First-principles data

Q: What does r²SCAN give for RuCo4Ni3 (C2/m)?
A: The net spin moment is 1.26 Bohr magnetons per atom.

Task: estimate the HISS result for Co3PdPt2 (Amm2).
Answer: net spin moment 1.27 Bohr magnetons per atom

Q: What does r²SCAN give for CoPt$_7$ (No. 139) (+0.8% biaxial strain in the (001) plane)?
A: The net spin moment is 0.48 Bohr magnetons per atom.

Task: estimate the PBEsol result for WMnAs (No. 129) (remark: not the ground state).
Answer: net spin moment 0.91 Bohr magnetons per atom

Q: What does LDA give for Ba$_2$VInAl$_2$S$_8$ (No. 111) (on the lattice of Sr2VInAl2S8)?
A: The net spin moment is 0.14 Bohr magnetons per atom.

Q: What does HSE06 give for MnRu$_2$Ga (No. 166) (+1.5% biaxial strain in the (10-10) plane)?
A: The net spin moment is 0.00 Bohr magnetons per atom.

Q: What does HSE06 give for manganese aluminum (MnAl) (No. 221) (-1.5% uniaxial strain along [111])?
A: The net spin moment is 1.65 Bohr magnetons per atom.

As measured, unstrained Fe3Ge (Fm-3m) has a saturation moment per atom of 1.323 μB (saturation magnetisation).
Task: estimate the BEEF-vdW result for D03 Fe$_3$Ge (+1.5% uniaxial strain along [111]).
Answer: net spin moment 1.33 Bohr magnetons per atom

Q: What does AM05 give for TiCrIrZn (No. 216) (spins tetrahedral)?
A: The net spin moment is 0.00 Bohr magnetons per atom.

Task: estimate the BEEF-vdW result for Co$_5$NiSi$_6$ (No. 12).
Answer: net spin moment 0.14 Bohr magnetons per atom

Q: What does LDA give for molybdenum tetrabromide (MoBr$_4$) (No. 12) (+1.6% uniaxial strain along [001], other dimensions held)?
A: The net spin moment is 0.00 Bohr magnetons per atom.

Q: What does r2SCAN+rVV10 give for HgMnBr$_6$ (No. 12)?
A: The net spin moment is 0.38 Bohr magnetons per atom.

Q: What does PBEsol give for Co$_2$Pt$_3$Ni$_2$ (No. 160)?
A: The net spin moment is 0.84 Bohr magnetons per atom.

Q: What does r2SCAN+D3(BJ) give for ZrV$_2$SnSe$_8$ (No. 164) (spins alternating (0001) planes)?
A: The net spin moment is 0.00 Bohr magnetons per atom.

Task: estimate the WC result for ZrRuCoGa (P-42m).
Answer: net spin moment 0.02 Bohr magnetons per atom

Q: What does rev-vdW-DF2 give for SrMnCl$_4$ (No. 10) (spins parallel)?
A: The net spin moment is 0.83 Bohr magnetons per atom.